DFT results

Compound, Space group, Case, experiment, Method, Remark, Result
tetragonal CsMnOSe, P4/nmm, -, -, r2SCAN, not the ground state, density 4.595 g/cm3; mean NN distance 2.511 Å; unit-cell parameter a 4.416 Å; lattice constant c 10.48 Å; average nearest-neighbor distance at the 8-coordinate Cs site 3.228 Å
hexagonal HfV6P4, P-6m2, -, -, r2SCAN, -, atomic volume 13 Å³ per atom
tetragonal Cs2RbNbOF5, I4mm, +1% (100) biaxial strain, -, PBEsol, -, atomic volume 21 Å³ per atom
cubic MgPt4Ag, F-43m, -, -, PBEsol+SOC, doubtful, electronic density of states near the Fermi level (within about 0.2 eV) 0.483 states/eV per atom
La12Pb3Al, P4/mmm, -, -, r2SCAN, -, E_f -0.4 eV per atom
orthorhombic NaLa2O3H, Immm, -, -, TASK, -, electron band mass 0.92 m₀
tetragonal Ni4Au3, I4/mmm, "spin-polarized, FM", -, r2SCAN, -, magnetic moment 0.4 μB per atom
C6H8Al2O4, P-1, at 6 GPa, -, rVV10, -, d_max from Al to its first coordination shell 1.928 Å; volume change -16.64 %
orthorhombic Na2PtS2, Immm, -, -, HSE06, -, calculated band-gap energy 1.8 eV
trigonal Hf2TiSiC4, P3m1, "P3m1 ordering, 10% unlike pairs", -, PET-OMat-S (machine-learned potential), -, "E_rel (reference: P3m1 ordering, 20% unlike pairs) -38.67 meV atom⁻¹"
TaNbO4, Pmn21, -, -, PBEsol, -, E_f -2.7 eV per atom
BeCd5Te6, P3m1, -2.4% biaxial strain in the (11-20) plane, -, PBEsol, -, electron band mass 0.09 m₀
cubic NaHg, Pm-3m, P = 4 GPa, NaHg (Cmcm) at ambient pressure: volume 25.26 Å³/atom (diffraction), PET-OMat-S (machine-learned potential), -, atomic volume 22 Å³ per atom
Ba2TiGeO6, P4/mmm, -, -, evGW0@PBEsol, -, onset of the high-absorption region (α ≥ 10/μm) 5.075 eV; reflectance at 589 nm 13.38 %; refractive index n (λ = 589 nm) 2.153; optical extinction coefficient at a wavelength of 589 nm 0.000; refractive index n (λ = 193 nm) 1.784; optical extinction coefficient at a wavelength of 193 nm 1.218
VCrCo6, P-6m2, -, -, HISS, -, electronic density of states near the Fermi level (within about 0.2 eV) 0.384 states/eV per atom
TiTa2SnS8, P2/m, -, -, HSE06+D3(BJ), -, atomic volume 19 Å³ per atom
CdHg4Te5, I-4, -, "Hg0.8Cd0.2Te (alloy, F-43m): band gap 0.16 eV (298 K, optical absorption)", HSE06, -, calculated band-gap energy 0.2 eV
orthorhombic Co2PtMn, Pmmm, -, -, PET-OMat-S (machine-learned potential), not the ground state, lowest zone-center optical phonon frequency (negative if imaginary) 129.7 cm-1
trigonal TiZr6Bi, P-3, -, -, HSE06, -, calculated band-gap energy 0.0 eV
tetragonal Ba2IrRhNb2F2, P-4m2, -, -, r2SCAN, -, density 6.570 g/cm3; mean NN distance 2.602 Å; unit-cell parameter a 4.850 Å; lattice constant c 8.528 Å; average nearest-neighbor distance at the 4-coordinate Nb site 2.479 Å
trigonal BaYCu2Ge2, P-3m1, -, -, PET-OMat-S (machine-learned potential), -, atomic volume 22 Å³ per atom
rhombohedral InAlS2, R-3m, -, -, r2SCAN, -, atomic volume 20 Å³ per atom
Mo4Rh8Co3Ru, Cm, -, -, r2SCAN, -, electronic density of states near the Fermi level (within about 0.4 eV) 0.629 states/eV per atom; near-EF spin polarization 2.97 %; highest spin magnetic moment among all atomic sites 1.701 μB
monoclinic SnGe2SSe5, Cm, +1.6% (001) biaxial strain, -, HSE06+D3, -, unit-cell parameter a 6.395 Å; cell parameter along the b axis 11.05 Å; lattice constant c 6.216 Å; density 5.225 g/cm3; mean NN distance 2.522 Å; shortest Se nearest-neighbour distance 2.544 Å